Calculated properties

r2SCAN+rVV10 gives LiGe10MoTe8Se4 (P3m1) a formation energy per atom of -0.2 eV/atom.

r²SCAN gives ReScO5 (Pnma) a formation energy per atom of -2.4 eV/atom.

r²SCAN predicts that Pd2Ni3Co (C2/m) has a formation energy per atom of 0.1 eV/atom.

r²SCAN predicts that rock-salt ScS (Fm-3m) has a formation energy per atom of -2.1 eV/atom. As measured, it has a formation enthalpy of -413 kJ/mol (powder, 298 K, mass-loss Knudsen effusion).